| formula | space group | functional | mean atomic volume [Å^3/atom] | lab value |
|---|---|---|---|---|
| Ti₂FeIr₄Zn | P4/mmm | r²SCAN | 14.1 | - |
| La₂Pd₂Sn | P4/mbm | r²SCAN | 24.8 | - |
| TlAg₃Te₂ | P1̄ | r2SCAN+rVV10 | 26.3 | - |
| LiFe₇N₂ | I4/mmm | r²SCAN | 10.8 | - |
| (CNCl)₃(CCl₄) | Pm | r2SCAN+D4 | 23.3 | - |
| NaCl-type caesium hydride | - | r²SCAN | 32.4 | volume 32.40 Å³/atom (diffraction) |
| NaSiAsO₅ | P1 | r²SCAN | 10.2 | - |
| LiBaSb | P6₃/mmc | r2SCANh | 32.1 | volume 31.22 Å³/atom (293 K, diffraction) |
| LiRuWO₆ | P4̄2₁m | r2SCAN+U | 10.7 | - |
| KAu₃S₂ | P6₃mc | HSEsol | 27.8 | - |
| BaAgAs | P6₃/mmc | r2SCAN+rVV10 | 27.3 | volume 27.32 Å³/atom (diffraction) |
| LaAuSi | I4₁md | r²SCAN | 23.4 | - |
| SrLaFeN2 | P4/nmm | r²SCAN | 18.2 | - |
| KCdHfF7 | Cmcm | r2SCAN+rVV10 | 15.4 | - |
| LiFe₃O₆ | P3̄1m | r2SCAN+U | 11.4 | - |
| CsBa₂GdSe₄ | Cmcm | r2SCAN+rVV10 | 35.9 | - |
| AuIrF₈ | P2₁ | GGA-PBE | 19.9 | - |
| Pa4Ta4N11 | Pm | r²SCAN | 13.0 | - |
| LaBiTe₃ | R3m | r2SCAN+rVV10 | 37.0 | - |
| Ca₃Cr₂Si₃O₁₂ garnet | - | r2SCAN+U | 10.8 | volume 10.79 Å³/atom (diffraction) |
| YThW2N6 | I-42m | r²SCAN | 12.1 | - |
| Mn2Cu5Al | P4/mmm | r²SCAN | 12.6 | - |
| ZnCN₂ (zinc carbodiimide) | I4̄2d | r²SCAN | 13.1 | volume 13.16 Å³/atom (293 K, diffraction) |
| CaY2Ni2 | P63/mmc | r2SCAN+rVV10 | 26.7 | - |